Calculated properties

Calculations on CrY2SbO7 (Imma, orthorhombic) with HSE06 (remark: the magnetic order is undecided) yield a net magnetic moment μ of 0.27 μB/atom. Measurements on CrY2SbO7 (pyrochlore, Cr/Sb disordered, Fd-3m) find a saturation moment per atom of 0.2355 μB (powder, in a saturating field, SQUID magnetometry).

Calculations on GaEr3S6 (Cmc2_1, orthorhombic) with HSE06 (remark: 4f moments left out) yield a net magnetic moment μ of 0.00 μB/atom.